First-principles data

Crystal & Space group & System & Method & Calculated band gap [eV] & lab value \\
\hline
MnFeNi & Pmmm & (110) surface, 8.0 Å film & r²SCAN & 0.00 & - \\
La1 O3 Sc1 & R$\bar{3}$c, rhombohedral & - & LAK & 4.77 & La1 O3 Sc1 (Pnma): band gap = 6.0 eV (onset of optical conductivity) \\
rocksalt LiCl & Fm$\bar{3}$m, cubic & - & HSE06@PBE & 7.88 & band gap = 9.33 eV \\
Bi1 Na6 O8 Sb1 & P2, monoclinic & - & HSE06 & 2.59 & - \\
zinc-blende SiGe & F-43m & (110) surface, 9.8 Å film, hydrogen-capped & HSEsol & 1.65 & Si0.5Ge0.5 (alloy, amorphous): optical gap = 1.43 eV (film, hydrogenated a-Si,Ge:H, about 50 at.% Ge, magnetron sputtered, Tauc plot) \\
VP & - & (10-10) film, about 8 Å thick & LDA & 0.00 & - \\
Ga1 In1 Se1 Te1 & Cm, monoclinic & 2D slab, 2-layer stack & LDA & 0.75 & - \\
3R-MoSe$_{2}$ & - & - & PBE0@PBE & 1.80 & MoSe2 (3-layer polytype, R3m): optical gap = 1.4 eV (nanostructure, 2 layers, 4 K, photoluminescence) \\
cubic perovskite CsSrF$_{3}$ & - & - & PBEsol & 6.26 & - \\
Cd1 O1 & F$\bar{4}$3m, cubic & - & HSE06 & 1.00 & Cd1 O1 (rocksalt, Fm-3m): band gap = 0.84 eV (300 K, indirect) \\
ordered CdS$_{0.5}$Se$_{0.5}$ & P3m1, trigonal & - & HSE03 & 1.45 & - \\
Bi1 S1 Sb1 Te2 & R3m, rhombohedral & 2D slab, 1-layer & revPBE+D3 & 1.15 & - \\
Nb & - & (001) surface, 11.4-Å-thick slab & WC & 0.00 & bulk Nb (Im-3m): band gap = 0 eV (a metal, no gap) \\
Ga1 N1 & - & thin film exposing the (10$\bar{1}$0) face, around 8 angstroms thick, outermost gallium swapped out for indium & HSE06@PBE & 1.28 & - \\
Bi2 O2 Se1 & I4/mmm, tetragonal & (101) surface, 7.4-Å-thick slab & HSE06@PBE & 2.55 & - \\
PbSnO2 & P4/nmm & sheet, 5 layers & HSE06@PBE & 1.26 & - \\